Calculated properties

Within PBEsol, full-Heusler TaFe2Al (Fm-3m) is found to have a mean atomic volume of 12 Å3/atom. Within optB86b-vdW+U, scheelite-type CaMoO4 (I41/a) is found to have a mean atomic volume of 13 Å3/atom. As measured, it has a volume of 12.99 Å³/atom (298 K, diffraction). Within PET-MAD-S 1.6 (machine-learned potential), tetragonal TiV2Si2 (P4/mbm) is found to have a mean atomic volume of 14 Å3/atom. Within vdW-DF3-opt2, tetragonal CsNaLiTaS4 (I-4) is found to have a mean atomic volume of 27 Å3/atom. SnSi3C6 (Cm) (at 10 GPa) was studied in PET-OMat-S (machine-learned potential), where its mean atomic volume equals 10 Å3/atom. monoclinic Ag2HgSnSeS3 (Cm) was studied in r2SCAN, where its mean atomic volume equals 25 Å3/atom. orthorhombic Si2CGe (Pmm2) was studied in PBEsol, where its mean atomic volume equals 15 Å3/atom. Within HSEsol, rhombohedral Zr2VRe (R-3m) is found to have a mean atomic volume of 18 Å3/atom. rhombohedral BiSb3S2Te4 (R3m) was studied in PET-OMat-S+D3(BJ) (machine-learned potential), where its mean atomic volume equals 29 Å3/atom. trigonal In3BN2P2 (P3m1) was studied in r²SCAN+D3(BJ), where its mean atomic volume equals 17 Å3/atom. Within r2SCAN, tetragonal AgNi2Ga (P4/mmm) is found to have a mean atomic volume of 13 Å3/atom. rhombohedral Y4CuZn2Al (R-3m) was studied in r²SCAN+D3(BJ), where its mean atomic volume equals 22 Å3/atom. Within r²SCAN+D3(BJ)-ATM, tetragonal CaAuAg3 (I4mm) is found to have a mean atomic volume of 21 Å3/atom. Within r²SCAN+rVV10, ZnPb2I6 (C2/m) is found to have a mean atomic volume of 40 Å3/atom. MgScGa2 (P4/mmm) was studied in MS-B86bl, where its mean atomic volume equals 19 Å3/atom. trigonal NbW3S2Se6 (P3m1) was studied in vdW-DF3-opt2, where its mean atomic volume equals 20 Å3/atom. trigonal ordered In0.25Al0.75Sb0.25As0.75 (P3m1) (+1.5% isotropic strain within the (10-10) plane) was studied in LDA, where its mean atomic volume equals 25 Å3/atom. Within r2SCAN, Ba4Ir2Pt2C3N (Fmmm) is found to have a mean atomic volume of 22 Å3/atom. Within r²SCAN+rVV10, Sc2NiGa (P4/mmm) is found to have a mean atomic volume of 17 Å3/atom. rhombohedral YSbO3 (R3m) (1.5 GPa) was studied in r²SCAN+D3(BJ)-ATM+SOC, where its mean atomic volume equals 17 Å3/atom. Within BEEF-vdW, rhombohedral ordered InAs0.4Sb0.6 (R3m) (+1.5% isotropic strain within the (11-20) plane) is found to have a mean atomic volume of 35 Å3/atom. Within rev-vdW-DF2, rock-salt BaTe (Fm-3m) (+1.5% isotropic strain within the (110) plane) is found to have a mean atomic volume of 44 Å3/atom. Measurements on unstrained BaTe (Fm-3m) find a volume of 42.62 Å³/atom (diffraction). trigonal Ru2NiAl3 (P-3m1) was studied in HSE06, where its mean atomic volume equals 13 Å3/atom. rhombohedral BaSrAuGe (R3m) was studied in HISS, where its mean atomic volume equals 39 Å3/atom. Within HSE12s, hexagonal Mg2CoSn (P63/mmc) is found to have a mean atomic volume of 18 Å3/atom. Within LDA, trigonal In2S (P-3m1) is found to have a mean atomic volume of 23 Å3/atom. Within PBEsol, trigonal ordered Sc0.5In0.25Al0.25N (P3m1) is found to have a mean atomic volume of 14 Å3/atom. rhombohedral InGaZnO4 (R3m) (4 GPa) was studied in r2SCAN, where its mean atomic volume equals 11 Å3/atom. In2GaPSb2 (I-4m2) was studied in PET-OMAD-S (machine-learned potential), where its mean atomic volume equals 29 Å3/atom. hexagonal LiTiNO (P-6m2) was studied in SCAN, where its mean atomic volume equals 10 Å3/atom. V2W3 (R-3m) was studied in PBEsol, where its mean atomic volume equals 15 Å3/atom. Within PET-MAD-S 1.6 (machine-learned potential), cubic ordered Hg0.75Cd0.25Te (P-43m) is found to have a mean atomic volume of 35 Å3/atom.